Computed values

* cubic perovskite barium zirconate, under uniaxial strain of +1% in the [001] direction: DFT-PBEsol mean atomic volume 15 A^3/atom [observed: unstrained BaZrO3 (Pm-3m): volume = 14.73 Å³/atom (diffraction)]
* orthorhombic In2GeCl2Br2 in Immm, #71: DFT (LDA) mean atomic volume 27 A^3/atom
* Pd3Cd2 in I4/mmm: DFT-HSE06 mean atomic volume 17 A^3/atom
* CdLa2N2 in I4/mmm: r2SCAN+D3(BJ) mean atomic volume 19 A^3/atom
* chalcostibite copper antimony disulfide in Pnma, #62: SevenNet-0+D3(BJ) (machine-learned potential) mean atomic volume 20 A^3/atom [observed: volume = 20.70 Å³/atom (diffraction)]
* orthorhombic Rh3AsP in I212121, #24: DFT-r2SCAN mean atomic volume 15 A^3/atom
* monoclinic silver carbonate, (010) plane strained biaxially by +0.75%: PET-OMat-S+D3(BJ) (machine-learned potential) mean atomic volume 13 A^3/atom [observed: unstrained Ag2CO3 (P21/m): volume = 12.57 Å³/atom (diffraction)]
* tetragonal Li2InAlSe4 in I-42m, #121: DFT-PBEsol mean atomic volume 24 A^3/atom